AlTaO4 (C2/m): theory against experiment

Lattice thermal conductivity at 300 K: calculated: Boltzmann equation in PET-MAD, on a structure that the potential relaxed and DFT didn't, by the Boltzmann equation in a learned potential 16 W/(m K) | expt.: 3.9 W/(m K) (thermal conductivity, polycrystal, 94.5% dense, 298 K, laser flash with DSC heat capacity)